Benchmark for K3UO2F5 (I41/a)

Volume
- calculated, r²SCAN: 17.09 Å³/atom
- lab: 17.32 Å³/atom (diffraction)

Density
- calculated, r²SCAN: 4.26 g/cm³
- lab: 4.263 g/cm³ (tetragonal, single crystal, given as specific gravity)